Calculated properties

ordered Mg0.5Zn0.5O (P-4m2, no. 115), -3% biaxial strain parallel to (001); GW (G0W0 from PBE); computed E_gap 3.87 eV; vs measured: Mg0.5Zn0.5O (alloy, P63mc): band gap 4.5 eV (film)
NbMoTe4 (Cm); DFT-LDA; computed E_gap 0.00 eV
Sc2Sn2O7 (Fd-3m, no. 227); HSE06 hybrid DFT; computed E_gap 4.44 eV
PbCd4S4Se (I-4m2), +3% biaxial strain in the (100) plane; RPBE; computed E_gap 1.26 eV